Simulation summary

Cd2SnSe2Te in C2/m, #12 by DFT-PBEsol (remark: doubtful: it relaxed to a cell whose proportions differ from the given one's by over 8%) → computed band gap 0.00 eV
NbAu in Pmma, #51 by DFT-PBEsol → Poisson's ratio (Hill) 0.354, vL (polycrystal) 4.521 km s⁻¹, vt (polycrystal) 2.151 km s⁻¹, θD^el 280.8 K
NaBaBO3 in C2/m, #12 by OFR2 → mean atomic volume 13.2 Å³/atom; vs observed: volume 13.51 Å³/atom (diffraction)
Pb2CdSnS4 in R-3m, #166 by PET-OMat-S (machine-learned potential) → mean atomic volume 24.9 Å³/atom